Calculations on Al4Te2SeS (P3m1) (+3% biaxial strain in the (0001) plane) with PBE+D3(BJ) yield a unit cell dimension a of 3.972 Å, a unit-cell parameter c of 16.21 Å, a D_calc of 3.556 g/cm3, an avg. NN distance r_NN of 2.543 Å, a distance from selenium to the closest atom in its first coordination shell of 2.525 Å and a maximum distance from Se to its first-shell neighbors of 2.525 Å.
Calculations on In2PCl (P-6m2) (at 4 GPa) with rev-vdW-DF2 yield a unit cell dimension a of 4.071 Å, a unit-cell parameter c of 15.78 Å, a D_calc of 4.343 g/cm3, an avg. NN distance r_NN of 2.615 Å, a distance from indium to the closest atom in its first coordination shell of 2.446 Å and a maximum distance from In to its first-shell neighbors of 2.783 Å.
In experiments on TaYO4 (M' monoclinic, P2/c), the density is 7.55 g/cm³ (lightly doped phosphor). In experiments on TaYO4 (P2/c), a = 5.11, c = 5.292 Å (XRD, on the paper's own axes). Calculations on M'-TaYO4 (P2/c, monoclinic) (biaxial ε_∥ = -1.2%, (010) plane) with PBEsol yield a unit cell dimension a of 5.044 Å, a unit-cell parameter b of 5.486 Å, a unit-cell parameter c of 5.223 Å, a D_calc of 7.726 g/cm3, an avg. NN distance r_NN of 1.969 Å and a distance from tantalum to the closest atom in its first coordination shell of 1.872 Å.
With PBE, we obtain for GaLiSTe (P3m1, trigonal) a unit cell dimension a of 3.792 Å, a unit-cell parameter c of 6.736 Å, a D_calc of 4.678 g/cm3 and an avg. NN distance r_NN of 2.657 Å.